First-principles data

| formula | symmetry | system | functional | remark | top zone-centre optical mode [cm-1] | measured |
|---|---|---|---|---|---|---|
| wurtzite TeZn | P6₃mc | biaxially strained by +2% in the (112̄0) plane | DFT-PBEsol | without LO-TO splitting | 177 | unstrained TeZn (F-43m): highest zone-centre phonon = 176.8 cm⁻¹ (inelastic neutron scattering at room temperature) |